Q: What does PET-OMAD-S (machine-learned potential) give for KCuC2 (P4/mmm)?
A: The atomic volume is 21.9 Å³/atom.
Measurements on KCuC2 (P42/mmc) find a volume of 22.92 Å³/atom (diffraction).